First-principles data

According to optPBE-vdW, AlMo (C2/m) has an average DOS within approximately ±0.2 eV of the Fermi level of 0.629 states/eV per atom.

According to hybrid DFT (HSE06), Mg2Cd3Hg3Se2Te6 (P1) has a computed band gap of 0.96 eV.

At the WC level, ZnAg3 (Pm-3m) shows a V/N of 16.1 Å^3/atom.

At the mBEEF level, SiN2 (Pa-3) (uniaxial ε_[001] = +2.4%, ε⊥ = 0) shows a me* of 0.61 m₀.

According to optB88-vdW, 1T-PtS2 (P-3m1) has an isotropic shear modulus μ (Hill approximation) of 33.34 GPa, a polycrystalline Young's modulus (Hill) of 81.50 GPa, a C11 of 191.8 GPa, a C12 of 59.11 GPa and a C13 of 27.60 GPa.

At the GFN1-xTB (tight binding) level, w-InN (+2.25% equibiaxial strain in (0001), other strain components zero) (remark: without LO-TO splitting) shows a maximum zone-center phonon frequency (no LO-TO splitting) of 411 cm⁻¹. Experiment gives InN (F-43m) a highest zone-centre phonon of 457 cm⁻¹ (film, Raman scattering).

According to DFT-PBEsol, Fe6O (P-31m) has an average DOS within approximately ±0.2 eV of the Fermi level of 1.149 states/eV per atom, a spin polarization near the Fermi level of -15.44 % and a largest local magnetic moment (spin contribution) of 2.304 μB.

At the PET-OMat-S (machine-learned potential) level, Mn2AlGa (P4/mmm) shows a C11 of 197.9 GPa, a C12 of -3.23 GPa, a C13 of 87.61 GPa, a C33 of 157.4 GPa and a C44 of 81.01 GPa.

At the DFT-PBEsol level, Si3C2Sn (P3m1) (+1.5% biaxial strain in the (0001) plane) shows a V/N of 15.5 Å^3/atom.

At the HSE06+D3(BJ) level, MoZrV2Se8 (P2/m) (P = 1 GPa) shows a computed band gap of 0.00 eV.

At the MEAM (force field) level, Mn2Fe5Co (P4mm) (remark: without LO-TO splitting) shows a maximum zone-center phonon frequency (no LO-TO splitting) of 282 cm⁻¹.

According to DFT (r2SCAN), Sn6Pb2O (P-3m1) has an average DOS within approximately ±0.2 eV of the Fermi level of 0.556 states/eV per atom.

At the MACE-MPA-0 (machine-learned potential) level, MnPd2Co3 (C2/m) shows a formation energy per atom of 0.07 eV/atom.

According to r²SCAN-L, Cr6O (P-31m) has an average DOS within approximately ±0.2 eV of the Fermi level of 1.111 states/eV per atom.

At the DFT-PBEsol level, Zn4S2SeTe (P3m1) (remark: without LO-TO splitting) shows a maximum zone-center phonon frequency (no LO-TO splitting) of 325 cm⁻¹.

At the DFT-PBEsol level, SrZn7O8 (P3m1) (fixed CaZn7O8 cell) shows a me* of 0.17 m₀.